* AlGa4N3As2 (P1, No. 1): HSE06 hybrid DFT reciprocal of the direction-averaged inverse hole effective mass 1.327 m_0, E_mix (ref. Ga5N3As2 and Al5N3As2, both C2) 9.215 meV per atom
* LiO3(010) surface (Imm2, No. 44), thickness t = 9.9 Å: PET-OMat-S (machine-learned potential) surface energy γ 0.32 J/m²
* MnTe2 (Pa-3), (001) surface, 12.6 Å film: DFT (PBEsol) avg. NN distance r_NN 2.567 angstrom, film thickness measured between the outermost atomic centers 11.54 angstrom, minimum atomic pair distance r_min 2.540 angstrom
* Sr2CoNbO6 (Fm-3m), Cl substituting for O, 1 in 24: HSE06 hybrid DFT (remark: doubtful: it includes the strain energy of another functional's geometry) energy of substitution 2.53 eV
* SbTe5 (P2/m): r2SCAN+SOC density of states within about 0.4 eV of the Fermi energy 0.412 states/eV per atom
* IrO2, (100)-oriented slab, thickness ≈ 9 Å: DFT (PBEsol) a 3.165 angstrom, b-axis length 4.485 angstrom, avg. NN distance r_NN 1.947 angstrom, geometric thickness (center to center of the outermost atoms) 8.643 angstrom
* YTi2Ga2 (I4/mmm), (100) surface, 8.0 Å film: PET-OMat-S (machine-learned potential) surface energy γ 1.44 J/m²
* GaAl4P4As(100) surface (Imm2, No. 44), thickness t = 5.8 Å: N12-SX VBM depth below vacuum 5.82 eV
* Ba2Rh (P-3m1, No. 164), V_Ba^0, simulation box of 27 atoms: r2SCAN meta-GGA average displacement of first-nearest-neighbor atoms away from the defect site -1.142 angstrom, max. displacement of host atoms 1.150 angstrom
* Ta4AuC2As (P-6m2, No. 187), Sb_As, substitution level 1/4: r2SCAN+SOC energy of substitution 1.81 eV
* Y6AuAg5 (P2/m, No. 10), La_Y (14-fold site), substitution level 1/12: HSE06 hybrid DFT energy of substitution 0.27 eV
* ScCo2Ga3 (Cmcm, No. 63): r2SCAN meta-GGA density of states within about 0.4 eV of the Fermi energy 0.521 states/eV per atom, Voigt–Reuss–Hill shear modulus 55.86 GPa, Hill Young's modulus E_H 146.6 GPa, Voigt-Reuss-Hill Poisson ratio ν_VRH 0.312, polycrystalline P-wave velocity 5.370 km/s, shear sound speed (polycrystalline) 2.808 km/s
* CoPt2(001) surface (I41/amd, No. 141), thickness t = 11.4 Å: MACE-MPA-0 (machine-learned potential) surface energy γ 2.37 J/m²
* TaTe2 (P-6m2), sheet, 2 layers: HSE06+D3(BJ) workfunction 5.11 eV
* LaY2In(100) surface (I-4m2, No. 119), thickness t = 4.8 Å: vdW-DF-cx workfunction 1.86 eV
* Ta4AlC3 (P63/mmc), Ag substituting for Al, 25% Ag: r2SCAN meta-GGA a 3.123 angstrom, cell length c 24.32 angstrom, ⟨d_NN⟩ (dopant site, 12-fold coordination) 3.058 angstrom, per-atom volume change ΔV/V_0 0.486 %
* GaB3N2P2 (Cm, No. 8), B_Ga^0 (3-fold site), relative to the pure elements, supercell of 32 atoms: PET-OMat-S (machine-learned potential) (remark: doubtful: it includes the strain energy of another functional's geometry) ΔE_f -0.58 eV
* Ni12P5 (P-1), neutral Ni vacancy (12-fold site), 34-atom cell, P-rich: DFT-LDA (remark: doubtful: it includes the strain energy of another functional's geometry) ΔE_f 0.08 eV
* Cd4SeTe3 (Pc), S substituting for Te (site 2 of 3), 1 in 12: r2SCAN meta-GGA energy of substitution -0.41 eV
* MnAl5Cd (Ama2): r2SCAN meta-GGA density of states within about 0.4 eV of the Fermi energy 0.483 states/eV per atom, E_mix (ref. MnAl6 and MnCd6, both Cmcm) 127.6 meV per atom
* CdSnS2(11-20) surface (P63mc, No. 186), thickness t = 10.2 Å: HISS (remark: doubtful: it includes the strain energy of another functional's geometry) surface energy γ 0.14 J/m²
* FeGa3 (P42/mnm), Hf substituting for Ga (2-fold site), 1 in 24: DFT-LDA (remark: doubtful) net magnetic moment of the simulation cell (spin only) 0.217 Bohr magnetons, maximum spin magnetic moment on a single atom 0.036 Bohr magnetons
* post-perovskite MgGeO3, Te_Ge, substitution level 1/6: DD-r2SCANH theoretical largest energy gap near the Fermi level 4.024 eV, theoretical ε(lowest unoccupied) − ε(highest occupied) 4.024 eV [experiment: undoped MgGeO3 (Pbca): optical gap = 5.68 eV (polycrystal, 295 K, diffuse reflectance)]
* BaSr2RhO5(010) surface (Immm, No. 71), thickness t = 5.9 Å: rVV10+SOC (remark: doubtful: it includes the strain energy of another functional's geometry) surface energy γ 1.56 J/m²
* MgYPdAg (F-43m, No. 216): r2SCAN meta-GGA density of states within about 0.2 eV of the Fermi energy 0.622 states/eV per atom, mean magnitude of the group velocity on the Fermi surface 6.222 10⁵ m/s
* Au6In (P4/mmm), Pb substituting for In, 1 in 4: HISS density of states within about 0.4 eV of the Fermi energy 0.267 states/eV per atom
* Tl3TeO3F3 (R3, No. 146), Zn_Tl (next to 3 F and 3 O), substitution level 1/9: WC net magnetic moment of the simulation cell (spin only) 0.998 Bohr magnetons, maximum spin magnetic moment on a single atom 0.183 Bohr magnetons
* NaAuI3(010) surface (C2/m, No. 12), thickness t = 8.1 Å: r2SCAN meta-GGA surface energy γ 0.08 J/m²
* Pt5Pd3 (R-3m), Ni substituting for Pd, 1 in 12: DFT (PBEsol) (remark: doubtful) net magnetic moment of the simulation cell (spin only) 3.433 Bohr magnetons
* ordered Zr0.5Ti0.5Si2(010) surface (P-1, No. 2), thickness t = 5.0 Å: HSE06 hybrid DFT workfunction 4.14 eV
* LaYAgZn (P4mm, No. 99): r2SCAN+SOC density of states within about 0.4 eV of the Fermi energy 0.857 states/eV per atom
* Ta2RuCo5 (Cmmm, No. 65), Pd_Ru, substitution level 1/4: DFT (PBEsol) density of states within about 0.4 eV of the Fermi energy 1.073 states/eV per atom